Computed values

crystal & space group & case & observed & method & remark & result \\
\hline
CsAlO2 & Fd-3m & - & a = 8.098 Å (diffraction) & LDA & - & lattice constant a 8.059 Å \\
cadmium sulfide (101̄0) surface & P6₃mc & thickness t = 3.6 Å & CdS (wurtzite, P63mc): electron affinity = 4.73 eV & PBEsol & - & electron affinity 4.03 eV \\
ordered Hf₀.₅Zr₀.₅O₂ & I4̄m2 & - & - & vdW-DF-C09 & - & calculated smallest direct gap 4.118 eV \\
ilmenite zinc metastannate (101̄1) surface & - & thickness t = 8.9 Å & - & rigid-ion Morse (force field) & - & surface energy 2.50 J/m2 \\
In2AlGaO6 & R3 & - & - & PBE & - & lattice constant a 5.290 Å; lattice constant c 13.94 Å \\
BN & Fmm2 & sheet, 3 layers & - & non-SCC DFTB+LJ (tight binding) & doubtful: it includes the strain energy of another functional's geometry & cleavage energy 0.63 J/m2 \\
Hf₂CN & P3̄m1 & - & - & PBEsol & - & formation energy -1.31 eV/atom \\
lonsdaleite (carbon) & - & (101̄1)-oriented surface, H-terminated 12.5 Å slab & - & r²SCAN & - & ionization potential 3.08 eV \\
MgBe₂Pb₂S₅ (100) surface & C2/m & thickness t = 12.9 Å & - & PBE & - & mean distance to the nearest neighbour 2.291 Å; distance between the film's outermost nuclei 11.18 Å; shortest distance between two atoms 1.982 Å \\
GaB₅N₅P & P3m1 & neutral vacancy on the B sublattice (site 2 of 5), pure-element reservoirs, 48-atom supercell & - & SevenNet-0 (machine-learned potential) & - & formation energy 4.12 eV \\
Pd₃Ir (101̄0) surface & P3̄m1 & thickness t = 7.0 Å & - & rVV10 & - & work function 5.49 eV \\
β-RuP4 & P-1 & (001) surface, 18.6 Å film & - & PBEsol & - & surface energy 1.71 J/m2 \\
W₅Nb₂ (001) surface & C2/m & thickness t = 10.5 Å & - & r²SCAN & - & calculated band gap 0.00 eV \\
niobium nitride (110) surface & I4₁md & thickness t = 17.5 Å & - & r2SCAN+D3(BJ)-ATM & - & calculated smallest direct gap 0.391 eV \\
ordered Ni₂Ge₀.₅Si₀.₅ & - & (010)-oriented film, thickness ≈ 10 Å, indices referred to the ordered cell & - & PBEsol & - & lattice constant a 3.741 Å; lattice constant b 7.087 Å; mean distance to the nearest neighbour 2.305 Å; height between the outermost atoms 9.350 Å \\
rhombohedral YOF & R-3m & (0001) surface, 18.8 Å film & - & LAK & doubtful: it includes the strain energy of another functional's geometry & surface energy 1.02 J/m2 \\